Simulation summary

According to r²SCAN+SOC, Zn at the In position (Zn_In) (next to 6 Sb) in indium(III) antimonide (InSb) in Cmcm (1 of 12 replaced) (remark: doubtful: it includes the strain energy of another functional's geometry) has a substitution energy of 0.62 eV. At the r2SCAN level, PdHf2 in Fm-3m shows a lattice constant a of 6.425 Å. According to r2SCAN, a neutral Hf monovacancy (V_Hf) (site 2 of 2) in Hf4N5Ti in I4/mmm (50 atoms per supercell) has a density of states within about 0.4 eV of the Fermi level of 0.282 states/eV per atom. At the PBEsol level, the Mo2W3 (001) surface in C2/m (5.0 Å thick layer) shows a work function of 3.92 eV. At the LDA level, AlAs2Ga5PSb3 in Pm shows a formation energy of -0.23 eV per atom. According to PET-OMat-S (machine-learned potential), a neutral Mo self-interstitial (Mo_i) in MoS4Te4W3 in P3m1 (36-atom cell, chemical potentials of the pure elements) (remark: doubtful: it includes the strain energy of another functional's geometry) has a formation energy of 2.04 eV. According to WC, a (001)-oriented slab of lead(II) selenide (PbSe) (~9 Å thick, outermost Pb replaced by Sr) has a calculated smallest direct gap of 1.291 eV. In experiments on NbC (Fm-3m), the mean surface energy is 2.35 J/m². According to PW91, the rock-salt niobium monocarbide (001) surface (9.0 Å thick layer) (remark: doubtful: it includes the strain energy of another functional's geometry) has a surface energy of 1.41 J/m². In experiments on Sc2Si2O7 (C2/m), a = 6.503, b = 8.498, c = 4.682 Å (structure refinement, on the paper's own axes). At the PBE level, thortveitite (scandium disilicate) in C2/m shows a lattice constant a of 6.558 Å, a lattice constant b of 8.589 Å and a lattice constant c of 4.737 Å. At the PBEsol level, the phenacite-type germanium(IV) nitride (0001) surface (7.8 Å thick layer) shows a calculated band gap of 0.63 eV. At the PBEsol level, Al2N3Y in Cmc21 shows a lattice constant a of 10.12 Å, a lattice constant b of 5.745 Å, a lattice constant c of 5.104 Å, a density of 4.139 g/cm³, a mean distance to the nearest neighbour of 1.947 Å and a shortest distance between two atoms of 1.875 Å. According to PET-MAD-S 1.6 (machine-learned potential), Mg6SiSnGe in Imm2 has a volume of 22.7 Å³ per atom. According to PBEsol, a neutral Te vacancy (site 4 of 6) in a sheet of BiSb3Te6 (20-atom cell) has a height between the outermost atoms of 7.366 Å, a mean outward shift of the defect site's first shell of neighbours of -0.150 Å and a largest shift of a host atom of 0.323 Å. According to PET-MAD-S 1.6 (machine-learned potential), the Pb2SeTe (11-20) surface in R-3m (8.9 Å thick layer) has a surface energy of 0.27 J/m². At the RPBE level, neutral Li on the As site (Li_As) in AsLiMn in P4/nmm (24 atoms per supercell) shows a density of states within about 0.4 eV of the Fermi level of 0.516 states/eV per atom, a spin polarisation near the Fermi level of -7.54 %, a net spin moment of the cell of 15.6 μB and a largest spin moment on one atom of 2.524 μB. At the LDA level, Ge at the Bi position (Ge_Bi) in BiSbTe3 in R3m (1 of 7 replaced) shows a calculated gap between filled and empty levels of 0.000 eV. According to PBEsol, Ge6Si5Sn in Pm has a calculated widest gap near the Fermi level of 0.232 eV and a calculated gap between filled and empty levels of 0.232 eV. According to r2SCAN, neutral Al on the Ir site (Al_Ir) in AlIr in R-3m (32 atoms per supercell) has a density of states within about 0.4 eV of the Fermi level of 0.508 states/eV per atom. At the PBEsol level, Al3As2In3P3Sb in Cm shows a volume of 25.0 Å³ per atom. At the PBEsol level, a (10-10)-oriented slab of manganese antimonide (MnSb) (thickness: approx. 10 Å) shows a lattice constant a of 4.008 Å, a lattice constant b of 5.491 Å, a mean distance to the nearest neighbour of 2.661 Å and a height between the outermost atoms of 9.162 Å. According to HSE03, neutral S on the Ge site (S_Ge) in a sheet of germanium monosulfide (GeS) (32 atoms per supercell) has a calculated widest gap near the Fermi level of 2.033 eV and a calculated gap between filled and empty levels of 2.033 eV. At the HSE06@PBE level, the As2Ga3P (010) surface in Imm2 (5.9 Å thick layer) shows a calculated band gap of 0.90 eV. At the PET-OMAD-S (machine-learned potential) level, H8LiN4Na3 in C2 shows a volume of 10.5 Å³ per atom. At the r2SCAN level, the R-manganese dioxide (100) surface (18.1 Å thick layer) (remark: not the ground state) shows a net magnetic moment of 1.00 μB per atom. At the AM05 level, neutral C on the Si site (C_Si) (next to 2 C) in CSi3 in P-4m2 (C-rich chemical potentials, 32 atoms per supercell, biaxial ε∥ = +1.2% in (001)) (remark: doubtful: it includes the strain energy of another functional's geometry) shows a formation energy of 2.61 eV. At the r2SCAN level, S at the As position (S_As) in AsB2N in P-4m2 (1 of 8 replaced) shows a calculated gap between filled and empty levels of 0.000 eV. At the PBE level, the AlIn2N4Sc (010) surface in Cm (3.4 Å thick layer) shows a surface energy of 1.15 J/m². At the PBEsol level, a neutral N monovacancy (V_N) (site 1 of 8) in GeN4Si2 in Pm (28-atom cell, chemical potentials of the pure elements) (remark: doubtful) shows a formation energy of 4.29 eV. At the vdW-DF-cx level, the AlBiV (0001) surface in P3112 (4.8 Å thick layer) shows a work function of 3.81 eV. At the HSE06 level, a sheet of InGa5Te5Se (remark: doubtful) shows an ionization potential of 5.74 eV. At the optB86b-vdW level, a neutral Pb monovacancy (V_Pb) (site 4 of 5) in Pb5S4Se2Sn in P1 (36-atom cell, chemical potentials of the pure elements) (remark: doubtful: it includes the strain energy of another functional's geometry) shows a formation energy of 1.72 eV. According to rigid-ion Morse (force field), a (001)-oriented surface of lithium aluminum oxide (LiAlO2) in P41212 (9.4 Å thick layer) has a surface energy of 2.00 J/m².